When La3Cu2Cd4 [C2/m] is calculated with PET-MAD-S 1.6 (machine-learned potential), the mean atomic volume is 24 Å^3/atom.
When GaBr2I [P63/mmc] is calculated with PET-OMat-S (machine-learned potential), the mean atomic volume is 43 Å^3/atom.
We ran SevenNet-l3i5 (machine-learned potential) on MgZrPd [P-62m] and found that its mean atomic volume is 19 Å^3/atom.
When Ti2W10Al3Cu [Fmm2] is calculated with hybrid DFT (HSE06), the mean atomic volume is 15 Å^3/atom.
We ran hybrid DFT (HSE06) on SrNbS3 [Pm-3m] and found that its mean atomic volume is 22 Å^3/atom.
We ran DFT (r2SCAN) on Sc4InY2As7 [R-3m] (at p = 4.5 GPa) and found that its mean atomic volume is 21 Å^3/atom.
When Sn7S2Se2Te3 [R-3m] (biaxial ε_∥ = +2.4%, (0001) plane) is calculated with SG4, the mean atomic volume is 27 Å^3/atom.
We ran PET-OMAD-S (machine-learned potential) on Tl2PbBr4 [C2/m] (-2.4% strain applied along the [100] axis) and found that its mean atomic volume is 35 Å^3/atom.
When CdZnSe2 [P3m1] (biaxial ε_∥ = -3.6%, (0001) plane) is calculated with DFT (r2SCAN), the mean atomic volume is 24 Å^3/atom.
We ran GFN1-xTB (tight binding) on B5PAs3Sb [R3m] (biaxial ε_∥ = +1%, (10-10) plane) and found that its mean atomic volume is 14 Å^3/atom.
We ran DFT (LDA) on LiAgAlInS4 [I-4] and found that its mean atomic volume is 21 Å^3/atom.
We ran SevenNet-0 (machine-learned potential) on PbCuF4 [C2/m] and found that its mean atomic volume is 16 Å^3/atom.
We ran SevenNet-0 (machine-learned potential) on Ba2RhPdSn4 [Amm2] (biaxial ε_∥ = +3%, (100) plane) and found that its mean atomic volume is 28 Å^3/atom.
As measured, AgCuO2 (P21/c) has a volume of 11.88 Å³/atom (diffraction). We ran DFT (r2SCAN) on AgCuO2 [P2_1/c] and found that its mean atomic volume is 12 Å^3/atom.
When HfCo7 [P-6m2] is calculated with MACE-MPA-0 (machine-learned potential), the mean atomic volume is 12 Å^3/atom.
We ran SevenNet-l3i5 (machine-learned potential) on BaSr3O3 [Ima2] and found that its mean atomic volume is 28 Å^3/atom.